First-principles data

With r2SCAN+U, we obtain for AuWSbO6 (C2/c, monoclinic) a mean atomic volume of 13.9 Å³ per atom.
With r2SCAN+rVV10, we obtain for Er2RhSi3 (Fmmm, orthorhombic) a mean atomic volume of 18.6 Å³ per atom. In the lab, Er2RhSi3 (P-62c) shows a volume of 18.24 Å³/atom (diffraction).
With HSE, we obtain for ScGaO3 (P63/mmc) a mean atomic volume of 11.0 Å³ per atom.
Calculations on SrCaSiO4 (P2_1/c, monoclinic) with r²SCAN yield a mean atomic volume of 13.3 Å³ per atom. Measurements on SrCaSiO4 (Pna21) find a volume of 13.21 Å³/atom (diffraction).
With r2SCAN+rVV10, we obtain for 3R-MoSe2 (R3m) a mean atomic volume of 20.6 Å³ per atom.
With r²SCAN, we obtain for YPa3N4 (P4/nmm, tetragonal) a mean atomic volume of 15.0 Å³ per atom.
With r²SCAN, we obtain for FeB2 (Pnma, orthorhombic) a mean atomic volume of 7.3 Å³ per atom. As measured, FeB2 (P6/mmm) has a volume of 8.12 Å³/atom (diffraction).
Calculations on FeNi6Si (Fm-3m, cubic) with r²SCAN yield a mean atomic volume of 10.7 Å³ per atom.